Calculated properties

We ran DFT (LDA) on hexagonal RePt3 (space group No. 194) (remark: doubtful) and found that its density of states within about 0.2 eV of the Fermi energy is 0.944 states/eV per atom.
We ran DFT-HSE06 on scheelite-type lutetium vanadate (space group No. 88) (+2.25% shear deformation between [001] and [100]) and found that its theoretical bandgap energy is 4.14 eV. When unstrained LuVO4 (I41/amd) is measured, the band gap is 3.87 eV (luminescence excitation spectra).
We ran DFT-r2SCAN on orthorhombic RuPt2NiAl4 (space group No. 65) (-1% isotropic strain within the (010) plane) and found that its atomic volume is 13.3 A^3/atom.
We ran DFT-r2SCAN on tetragonal LaNiCuSi2 (space group No. 129) (+1.5% isotropic strain within the (001) plane) and found that its density of states within about 0.2 eV of the Fermi energy is 0.386 states/eV per atom, its strain energy is 4.311 meV atom⁻¹ and its mean in-plane stress σ_∥ (positive = tensile) is 2.764 GPa.
We ran SCAN on tetragonal CaRuFeP2 (space group No. 119) and found that its theoretical bandgap energy is 0.00 eV.
We ran DFT-r2SCAN on cubic Zr3As4 (space group No. 220) and found that its ΔH_f is -1.08 eV/atom.
We ran DFT-PBEsol on tetragonal Sr2IrPt3In4 (space group No. 115) (with the lattice vectors of Sr2IrPt3Al4) (remark: doubtful) and found that its density of states within about 0.2 eV of the Fermi energy is 0.386 states/eV per atom.
When tetragonal Mn7Pd9 (space group No. 139) is calculated with MACE-MPA-0 (machine-learned potential) (remark: doubtful: it relaxed to a cell whose proportions differ from the given one's by over 8%), the atomic volume is 15.3 A^3/atom.
We ran DFT-r2SCAN on GaAl2B2As5 (space group R3m) and found that its conduction-band effective mass is 0.23 m_e.
We ran PET-OMAD-S (machine-learned potential) on rhombohedral V6C3O (space group No. 146) and found that its lowest optical-branch frequency at the BZ center (negative for an imaginary mode) is 184.9 cm⁻¹.
We ran vdW-DF-C09 on monoclinic HfTiSSe3 (space group No. 6) (+3% shear deformation between [010] and [100]) and found that its theoretical bandgap energy is 0.00 eV.
When monoclinic Fe5Si (space group No. 12) (FM ordering) is calculated with DFT-r2SCAN, the theoretical bandgap energy is 0.00 eV.